DFT (PBE) predicts that S-site P in thallium bismuth sulfide in R-3m (doped with 7.14% phosphorus and biaxially strained by +1.5% in the (0001) plane) has an a-axis length of 4.219 Å, a c lattice constant of 21.69 Å, an average of the 6 shortest interatomic distances from the doping site of 2.975 Å and a lattice volume change on a per-atom basis of -1.428 %.

DFT (PBEsol) gives Al-site Si in triiron aluminide in Fm-3m (sublattice concentration 1/8) an a-axis length of 5.645 Å, an average of the 8 shortest interatomic distances from the doping site of 2.393 Å and a lattice volume change on a per-atom basis of -0.798 %.

DFT (PBEsol) gives Ge<sub>13</sub>Si<sub>3</sub> in Cm an a-axis length of 13.09 Å, a lattice parameter b of 7.937 Å and a c lattice constant of 9.495 Å.

DFT (PBEsol) gives monoclinic tantalum ditelluride in C2/m an a-axis length of 14.58 Å, a lattice parameter b of 3.593 Å, a c lattice constant of 9.305 Å, a ρ<sub>calc</sub> of 9.533 g/cc, an average distance from each atom to its closest neighbor of 2.727 Å and an angle β between the conventional lattice vectors a and c of 110.8 deg. Measurements on it find a = 14.76, b = 3.63, c = 9.32 Å (X-ray diffraction at room temperature, on the paper's own axes) and a density of 9.4 g/cm³ (monoclinic, 298 K).